Calculated properties

Calculations on α-MoCl5 (C2/m) with r2SCAN+U+rVV10 yield a computed least direct gap of 0.84 eV and a computed band gap with spin-orbit coupling of 0.81 eV.

Calculations on rubidium indium oxide (Rb₂In₄O₇) (P3̄1m) with HSE06 yield a computed least direct gap of 3.06 eV and a computed band gap with spin-orbit coupling of 3.02 eV.

With HSE06, we obtain for rhombohedral YOF (R3̄m) a computed least direct gap of 6.64 eV. In the lab, it shows a band gap of 7.2 eV (powder).

Calculations on BiTaO4 (P-1) with HSE06 yield a computed least direct gap of 4.27 eV, a density of 9.19 g/cm³ and an energy above competing phases of 13 meV/atom. When it is measured, the band gap is 2.77 eV (powder, UV-visible diffuse reflectance). When BiTaO4 (phase not stated) is measured, the density is 9.149 g/cm³ (from XRD lattice parameters).

With HSE06, we obtain for manganese tantalum oxide (MnTaO₄) (P2/c) a computed least direct gap of 3.20 eV, a density of 7.64 g/cm³ and an energy above competing phases of 9 meV/atom.

With HSE06, we obtain for palladium tin sulfide (PdSnS) (P2₁3) a computed least direct gap of 0.70 eV and a computed band gap with spin-orbit coupling of 0.32 eV.

Calculations on barium lutetium oxide (BaLu₂O₄) (Pnma) with HSE06 yield a computed least direct gap of 4.69 eV and a computed band gap with spin-orbit coupling of 4.66 eV.

With HSE06, we obtain for tangeite CaCuVO₄(OH) a computed least direct gap of 3.82 eV.

Calculations on pyrochlore Cd₂Ta₂O₇ with HSE06 yield a computed least direct gap of 4.09 eV.

Calculations on gallium aluminum oxide (Ga₂Al₄O₉) (C2/m) with HSE06 yield a computed least direct gap of 5.61 eV and a computed band gap with spin-orbit coupling of 5.51 eV.

With HSE06, we obtain for In2O3 (Pbcn) a computed least direct gap of 2.53 eV. As measured, In2O3 (Ia-3) has an optical gap of 3.75 eV (direct, undoped).

With HSE06, we obtain for strontium iridium oxide (Sr₃Ir₂O₇) (P2/c) a computed least direct gap of 1.34 eV. In experiments on Sr3Ir2O7 (I4/mmm), the smallest direct gap is 0.3 eV (single crystal, 10 K, optical conductivity from ab-plane reflectivity).

Calculations on zinc beryllium telluride (ZnBe₃Te₄) (I4̄2m) with HSE06 yield a computed least direct gap of 2.73 eV.

Calculations on lizardite (Mg₃Si₂O₅(OH)₄) (P31m) with HSE06 yield a computed least direct gap of 6.28 eV.

With r2SCAN+rVV10, we obtain for orthorhombic SiP₂ (Pbam) a computed least direct gap of 1.40 eV. When it is measured, the optical gap is 1.89 eV (300 K, optical absorption).

Calculations on manganese indium oxide (Mn₂In₂O₇) (Fd3̄m) with HSE06 yield a computed least direct gap of 3.15 eV, a density of 6.59 g/cm³ and an energy above competing phases of -9 meV/atom.

Calculations on AgZn2InS4 (I-42m) with HSE06 yield a computed least direct gap of 2.18 eV.

Calculations on Y2AlVO6 (P21/c) with HSE06 yield a computed least direct gap of 2.55 eV.

With HSE06, we obtain for SrAlF5 (P21/c) a computed least direct gap of 9.84 eV.

Calculations on mercury indium selenide (Hg₃In₂Se₆) (C2) with HSE06 yield a computed least direct gap of 1.09 eV.

With HSE06, we obtain for BaIr2O6 (P-31m) a computed least direct gap of 1.38 eV, a density of 7.56 g/cm³ and an energy above competing phases of -4 meV/atom.

With HSE06, we obtain for Cd1 S1 Te4 Zn4 (Imm2) a computed least direct gap of 2.02 eV.

With HSE06, we obtain for LaScO3 (R-3c) a computed least direct gap of 5.85 eV, a density of 5.82 g/cm³ and an energy above competing phases of 25 meV/atom. When LaScO3 (Pnma) is measured, the band gap is 6.0 eV (onset of optical conductivity). When LaScO3 (perovskite, Pnma) is measured, the density is 5.786 g/cm³ (from unit-cell volume).

Calculations on Mg5SeS4 (I4/mmm) with HSE06 yield a computed least direct gap of 3.67 eV, a computed band gap with spin-orbit coupling of 3.44 eV, a density of 3.01 g/cm³ and an energy above competing phases of 14 meV/atom.

Calculations on cubic GaAs with HSE06 yield a computed least direct gap of 1.19 eV and a computed band gap with spin-orbit coupling of 1.07 eV. In experiments on it, the band gap is 1.43 eV (sphalerite, at Γ) and the band gap is 1.42 eV (zincblende, 300 K, spectroscopic ellipsometry).

With HSE06, we obtain for silver bismuth sulfide (AgBi₅S₈) (F4̄3m) a computed least direct gap of 2.22 eV and a computed band gap with spin-orbit coupling of 1.48 eV.

Calculations on magnesium vanadium oxide (MgV₂O₅) (Pmmn) with r2SCAN+U yield a computed least direct gap of 1.92 eV.

Calculations on Bi1 I1 Se2 Sn1 (Pnma) with HSE06 yield a computed least direct gap of 1.45 eV and a computed band gap with spin-orbit coupling of 0.88 eV.

Calculations on potassium tantalum selenide (K₃TaSe₄) (Pnma) with HSE06 yield a computed least direct gap of 3.05 eV.

With HSE06, we obtain for lithium cadmium tin sulfide (Li₂CdSnS₄) (Pmn2₁) a computed least direct gap of 3.06 eV and a computed band gap with spin-orbit coupling of 3.04 eV. In experiments on it, the band gap is 3.26 eV (powder, diffuse reflectance).

Calculations on wolframite-type MgMoO₄ with r2SCAN+U yield a computed least direct gap of 3.05 eV. In experiments on MgMoO4 (C2/m), the optical gap is 4.97 eV (the energy at which the edge's Urbach tails converge, from 100 to 500 K, by optical absorption, on a single crystal).

Calculations on Ag1 O5 P1 Ti1 (Pna2₁) with HSE06 yield a computed least direct gap of 4.20 eV and a computed band gap with spin-orbit coupling of 4.11 eV.